DFT results

formula; space group; functional; result; observed
orthorhombic I; No. 64; r2SCAN+rVV10; "unit-cell parameter a 7.337 angstrom; b 4.545 angstrom; cell length c 9.757 angstrom"; a = 7.27, b = 4.79, c = 9.793 Å (diffraction, on the paper's own axes)
MnP-type PdGe; No. 62; DFT (PBE); "unit-cell parameter a 5.867 angstrom; b 3.565 angstrom; cell length c 6.350 angstrom"; a = 5.8, b = 3.5 Å (powder, X-ray diffraction, on the paper's own axes)
PbCu2O2; No. 15; DFT-LDA; "unit-cell parameter a 7.955 angstrom; b 8.052 angstrom; cell length c 5.990 angstrom; ∠(a, c) 133.35 °"; a = 8.223, b = 8.289, c = 6.015 Å (diffraction, on the paper's own axes)
cubic ScN; -; RPBE; unit-cell parameter a 4.545 angstrom; a = 4.496 Å (NaCl type, 298 K)
Ni3Sn-type LaAl3; No. 194; HSE06+D3; "unit-cell parameter a 6.490 angstrom; cell length c 4.611 angstrom"; a = 6.667, c = 4.616 Å (hexagonal, precipitate in Ti alloy)
Be3Al2Si6O18; P6/mcc; RPBE; "unit-cell parameter a 9.373 angstrom; cell length c 9.323 angstrom"; a = 9.23, c = 9.19 Å (beryl)
AlB2-type ErSi2; -; LAK; "unit-cell parameter a 4.033 angstrom; cell length c 3.960 angstrom"; a = 3.799, c = 4.089 Å (AlB2 type)
NdAlO3; R-3c; r2SCAN+rVV10; "unit-cell parameter a 5.321 angstrom; cell length c 12.881 angstrom"; a = 5.322, c = 12.916 Å
CaAlSiN3; No. 9; optB86b-vdW; "unit-cell parameter a 9.880 angstrom; b 5.667 angstrom; cell length c 5.052 angstrom; ∠(a, c) 90.15 °"; -
alpha-NiS; No. 194; DFT-LDA; "unit-cell parameter a 3.381 angstrom; cell length c 5.006 angstrom"; a = 3.443, c = 5.362 Å (β, NiAs type, quenched from 600 °C, X-ray powder diffraction)
β-LiAl; Fd-3m; optB88-vdW; unit-cell parameter a 6.355 angstrom; a = 6.36 Å
α-quartz GeO2; -; r2SCAN meta-GGA; "unit-cell parameter a 4.988 angstrom; cell length c 5.676 angstrom"; a = 4.987, c = 5.652 Å (alpha-quartz type, 300 K, diffraction)
B11 ZrAg; No. 129; r2SCAN-L; "unit-cell parameter a 3.486 angstrom; cell length c 6.653 angstrom"; a = 3.468, c = 6.603 Å (diffraction)
YNiSi3; No. 65; r2SCAN+D3; "unit-cell parameter a 3.901 angstrom; b 20.858 angstrom; cell length c 3.931 angstrom"; a = 3.93, b = 21.021, c = 3.96 Å (single crystal, single-crystal X-ray diffraction, on the paper's own axes)
PbF2; Fm-3m; rev-vdW-DF2; unit-cell parameter a 5.951 angstrom; a = 5.925 Å (fluorite)
Li2In2GeS6; Cc; r2SCAN meta-GGA; "unit-cell parameter a 12.299 angstrom; b 7.163 angstrom; cell length c 12.246 angstrom; ∠(a, c) 110.04 °"; a = 12.165, b = 7.084, c = 12.131 Å (single crystal, 296 K, single-crystal diffraction, on the paper's own axes)
CsLiSO4; No. 62; HSE06+D3; "unit-cell parameter a 8.507 angstrom; b 5.406 angstrom; cell length c 9.494 angstrom"; a = 8.809, b = 5.449, c = 9.444 Å (diffraction, on the paper's own axes)
D019 YAl3; P63/mmc; BEEF-vdW; "unit-cell parameter a 6.303 angstrom; cell length c 4.567 angstrom"; a = 6.276, c = 4.582 Å (Ni3Sn type, single crystal, X-ray diffraction)
CuB2O4; No. 122; PBE0; "unit-cell parameter a 11.477 angstrom; cell length c 5.626 angstrom"; a = 11.497, c = 5.629 Å (single crystal, 298 K, single-crystal X-ray diffraction)
sulvanite Cu3VS4; -; RPBE; unit-cell parameter a 5.527 angstrom; a = 5.391 Å (sulvanite, X-ray diffraction)
perovskite KZnF3; Pm-3m; AM05; unit-cell parameter a 4.077 angstrom; a = 4.06 Å (perovskite, cubic or pseudocubic cell)
monazite NdPO4; -; r2SCAN0; "unit-cell parameter a 6.387 angstrom; b 6.952 angstrom; cell length c 8.114 angstrom; ∠(a, c) 126.23 °"; b = 6.95 Å (diffraction, on the paper's own axes)
wolframite-type MgMoO4; -; RPBE; "unit-cell parameter a 4.792 angstrom; b 5.866 angstrom; cell length c 4.968 angstrom; ∠(a, c) 90.23 °"; -
anti-ReO3 Cu3N; -; r2SCAN+D3; unit-cell parameter a 3.768 angstrom; a = 3.8 Å (cubic)
orthorhombic CrB; -; rVV10; "unit-cell parameter a 2.935 angstrom; b 7.861 angstrom; cell length c 2.920 angstrom"; a = 2.969, b = 7.858, c = 2.932 Å (diffraction, on the paper's own axes)
normal spinel ZnFe2O4; -; r2SCAN0; unit-cell parameter a 8.394 angstrom; a = 8.4 Å (spinel, 293 K)
hexagonal WC; P-6m2; revPBE; "unit-cell parameter a 2.930 angstrom; cell length c 2.854 angstrom"; a = 2.906, c = 2.837 Å (X-ray diffraction)
HoPt3; No. 221; BLYP; unit-cell parameter a 4.192 angstrom; a = 4.058 Å (diffraction)
alpha-Sr3(PO4)2; -; HSEsol; "unit-cell parameter a 5.343 angstrom; cell length c 19.610 angstrom"; a = 5.39, c = 19.79 Å
CrC6O6; No. 62; PBE+U; "unit-cell parameter a 12.733 angstrom; b 11.861 angstrom; cell length c 6.820 angstrom"; a = 11.769, b = 11.092, c = 6.332 Å (diffraction, on the paper's own axes)
NaBa2Cu3S5; C2/m; PBE+D3; "unit-cell parameter a 16.339 angstrom; b 5.447 angstrom; cell length c 10.287 angstrom; ∠(a, c) 98.44 °"; -
tetragonal BaMoO4; -; HSEsol; "unit-cell parameter a 5.559 angstrom; cell length c 12.590 angstrom"; a = 5.62, c = 12.82 Å (scheelite, X-ray diffraction)